DFT results

Calculations on wurtzite SiC (biaxial ε_∥ = +1.6%, (0001) plane) with DFT-PBEsol yield a lattice parameter a of 3.127 Å, a unit-cell edge length c of 5.034 Å, a mass per unit volume of 3.124 g/cm3, a mean nearest-neighbour distance of 1.902 Å, a min. C–1NN distance of 1.902 Å and a maximum first-shell C–neighbour separation r_max of 1.907 Å. In experiments on unstrained SiC (2H wurtzite, P63mc), the density is 3.2 g/cm³ (single crystal, X-ray density, X-ray diffraction). In experiments on unstrained SiC (2H, P63mc), a = 3.076, c = 5.048 Å.

With DFT-PBEsol, we obtain for ordered W0.5Mo0.5N (P-6m2) a lattice parameter a of 2.846 Å, a unit-cell edge length c of 5.701 Å, a mass per unit volume of 12.78 g/cm3 and a mean nearest-neighbour distance of 2.161 Å.

Calculations on delafossite AgInO2 (R-3m) (20 GPa) with DFT-PBEsol yield a lattice parameter a of 3.098 Å, a unit-cell edge length c of 18.59 Å, a mass per unit volume of 8.209 g/cm3, a mean nearest-neighbour distance of 2.019 Å, a min. Ag–1NN distance of 1.990 Å and a maximum first-shell Ag–neighbour separation r_max of 1.990 Å. In the lab, AgInO2 (R-3m) at ambient pressure shows a = 3.277, c = 18.878 Å (diffraction).

Calculations on Ti2AlN MAX phase with DFT-PBEsol yield a lattice parameter a of 2.965 Å, a unit-cell edge length c of 13.53 Å, a mass per unit volume of 4.411 g/cm3, a mean nearest-neighbour distance of 2.250 Å, a min. Ti–1NN distance of 2.062 Å and a maximum first-shell Ti–neighbour separation r_max of 2.062 Å. Experimentally, Ti2AlN (P63/mmc) has a = 2.987 Å (powder, X-ray diffraction) and a density of 4.29 g/cm³ (hexagonal H phase, calculated from lattice parameters).

Calculations on delafossite CuAlO2 (R-3m) (12 GPa) with DFT-PBEsol yield a lattice parameter a of 2.779 Å, a unit-cell edge length c of 16.76 Å, a mass per unit volume of 5.447 g/cm3, a mean nearest-neighbour distance of 1.839 Å, a min. Cu–1NN distance of 1.828 Å and a maximum first-shell Cu–neighbour separation r_max of 1.828 Å. When CuAlO2 (delafossite, R-3m) at ambient pressure is measured, a = 2.852, c = 16.83 Å (powder X-ray diffraction). When CuAlO2 (rhombohedral, R-3m) at ambient pressure is measured, the density is 5.104 g/cm³ (X-ray).

Calculations on Hf2Ge (I4/mcm) (biaxial ε_∥ = +1.2%, (001) plane) with DFT-PBEsol yield a lattice parameter a of 6.634 Å, a unit-cell edge length c of 5.212 Å, a mass per unit volume of 12.44 g/cm3, a mean nearest-neighbour distance of 2.753 Å, a min. Ge–1NN distance of 2.606 Å and a maximum first-shell Ge–neighbour separation r_max of 2.827 Å. In experiments on unstrained Hf2Ge (I4/mcm), a = 6.595 Å (polycrystal, powder X-ray diffraction).

With DFT-PBEsol, we obtain for zinc-blende BP (F-43m) a lattice parameter a of 4.520 Å, a mass per unit volume of 3.004 g/cm3 and a mean nearest-neighbour distance of 1.957 Å. In experiments on it, a = 4.538 Å (zinc blende, single crystal, 100 K, single-crystal XRD) and the density is 2.97 g/cm³ (cubic, theoretical density).

With DFT-PBEsol, we obtain for Ni3Pb2S2 (R-3m) a lattice parameter a of 5.554 Å, a unit-cell edge length c of 13.52 Å, a mass per unit volume of 9.029 g/cm3 and a mean nearest-neighbour distance of 2.336 Å. In experiments on Ni3Pb2S2 (R-3m), a = 5.576, c = 13.658 Å (shandite (β), 298 K) and the density is 8.867 g/cm³ (shandite (β), 298 K, X-ray density).

Calculations on ferroelectric LiNbO3 with DFT-PBEsol yield a lattice parameter a of 5.132 Å, a unit-cell edge length c of 13.82 Å, a mass per unit volume of 4.672 g/cm3 and a mean nearest-neighbour distance of 1.916 Å. Measurements on LiNbO3 (R3c) find a = 5.15, c = 13.867 Å (298 K) and a density of 4.64 g/cm³ (trigonal 3m, single crystal).

With DFT-PBEsol, we obtain for gamma-TiAl (P4/mmm) (ε_[110] = -1.6%, uniaxial) a lattice parameter a of 2.783 Å, a unit-cell edge length c of 4.056 Å, a mass per unit volume of 3.957 g/cm3, a mean nearest-neighbour distance of 2.783 Å, a min. Ti–1NN distance of 2.783 Å and a maximum first-shell Ti–neighbour separation r_max of 2.841 Å. In experiments on TiAl (tetragonal P4/mmm), a = 2.831, c = 4.067 Å (phase in multiphase Ta-doped Ti-Al alloy, XRD Rietveld refinement). In experiments on unstrained TiAl (γ, P4/mmm), the density is 3.7 g/cm³.

Calculations on diamond cubic Sn with DFT-r2SCAN yield a lattice parameter a of 6.568 Å, a mass per unit volume of 5.566 g/cm3, a mean nearest-neighbour distance of 2.844 Å, a min. Sn–1NN distance of 2.844 Å and a maximum first-shell Sn–neighbour separation r_max of 2.844 Å. In experiments on it, a = 6.491 Å (cubic (FCC lattice)) and the density is 5.75 g/cm³ (gray tin).

With DFT-PBEsol, we obtain for KTaO3 (Pm-3m) a lattice parameter a of 3.990 Å, a mass per unit volume of 7.006 g/cm3 and a mean nearest-neighbour distance of 2.160 Å. In experiments on it, a = 3.989 Å (cubic perovskite) and the density is 6.97 g/cm³ (perovskite).